PBEsol+D3(BJ) predicts that Li2S in #225 (remark: without LO-TO splitting) has a top zone-centre optical mode of 433 cm^-1. Measurements on it find a highest zone-centre phonon of 373 cm⁻¹ (powder, Raman spectroscopy).

DFT (PBEsol) predicts that In3GaPSb3 in Pmm2 (remark: without LO-TO splitting) has a top zone-centre optical mode of 279 cm^-1.

CHGNet 0.3.0 (machine-learned potential) predicts that MnAu2 in I4/mmm (at 10 GPa) (remark: without LO-TO splitting) has a top zone-centre optical mode of 159 cm^-1.

DFT (PBEsol) gives CdTe (at the lattice parameters of HgTe) (remark: without LO-TO splitting) a top zone-centre optical mode of 140 cm^-1. In the lab, unstrained CdTe (F-43m) shows a highest zone-centre phonon of 141 cm⁻¹ (Raman scattering).

PET-OMAD-S (machine-learned potential) gives ordered Cd0.5Zn0.5Se in #156 (remark: without LO-TO splitting) a top zone-centre optical mode of 208 cm^-1.

DFT (PBE) gives alpha-BiB3O6 in C2 (remark: without LO-TO splitting) a top zone-centre optical mode of 1440 cm^-1. Experimentally, BiB3O6 (C2) has a highest zone-centre phonon of 1484 cm⁻¹ (single crystal, 300 K, polarized infrared reflectivity).

GFN1-xTB (tight binding) predicts that B3NP2 in Imm2 (remark: without LO-TO splitting) has a top zone-centre optical mode of 914 cm^-1.

PET-OMat-S (machine-learned potential) predicts that InPt in #221 (at the lattice parameters of InRh) (remark: without LO-TO splitting) has a top zone-centre optical mode of 148 cm^-1.

PBEsol+D3(BJ) predicts that BaAlGe in #187 (remark: without LO-TO splitting) has a top zone-centre optical mode of 357 cm^-1.

GFN1-xTB (tight binding) predicts that ordered Sn0.2Si0.8 in #160 (remark: without LO-TO splitting) has a top zone-centre optical mode of 466 cm^-1.

SevenNet-l3i5 (machine-learned potential) gives ordered PdSi0.25Ge0.75 in #6 (remark: without LO-TO splitting) a top zone-centre optical mode of 305 cm^-1.

DFT (PBEsol) predicts that ScTaO4 in Cmmm (-3% biaxial strain in the (100) plane) (remark: without LO-TO splitting) has a top zone-centre optical mode of 856 cm^-1.

PET-MAD-S 1.6 (machine-learned potential) gives ordered AlAs0.25Sb0.75 in #38 (remark: without LO-TO splitting) a top zone-centre optical mode of 346 cm^-1.

PET-OMat-S (machine-learned potential) gives ordered Sn0.5Si0.5O2 in #65 (+4.5% shear deformation between [100] and [010]) (remark: without LO-TO splitting) a top zone-centre optical mode of 792 cm^-1.

Tersoff (force field) predicts that wurtzite GaAs ((0001) in-plane biaxial strain of -1.5%) (remark: without LO-TO splitting) has a top zone-centre optical mode of 358 cm^-1. Measurements on GaAs (P63mc) find a highest zone-centre phonon of 267 cm⁻¹ (nanostructure, Raman scattering at room temperature).

EAM (force field) gives FePtNi2 in #25 (remark: without LO-TO splitting) a top zone-centre optical mode of 297 cm^-1.

PBE+D3(BJ) gives InBi in P4/nmm (remark: doubtful: the pseudopotential, basis or grid may have caused an error; without LO-TO splitting) a top zone-centre optical mode of 126 cm^-1.

DFT (PBE) predicts that rock-salt LaSe in Fm-3m (remark: without LO-TO splitting) has a top zone-centre optical mode of 177 cm^-1.

PET-MAD-S 1.6+D3(BJ) (machine-learned potential) gives BiSb3Se3Te3 in #160 (remark: without LO-TO splitting) a top zone-centre optical mode of 194 cm^-1.

GFN1-xTB (tight binding) predicts that NbWMo2Se8 in #187 (remark: doubtful: it relaxed to a cell whose proportions differ from the given one's by over 8%; without LO-TO splitting) has a top zone-centre optical mode of 302 cm^-1.

DFT (PBE) predicts that Heusler VFe2Al (uniaxial [001] strain of -4.5%) (remark: without LO-TO splitting) has a top zone-centre optical mode of 411 cm^-1.

SevenNet-0 (machine-learned potential) predicts that Ge2ZrTiO6 in #123 (remark: without LO-TO splitting) has a top zone-centre optical mode of 794 cm^-1.

PET-OMat-S (machine-learned potential) predicts that ordered Ge0.125Si0.875 in #215 (remark: without LO-TO splitting) has a top zone-centre optical mode of 494 cm^-1.

DFT (LDA) gives BiTeF in #186 (remark: without LO-TO splitting) a top zone-centre optical mode of 212 cm^-1.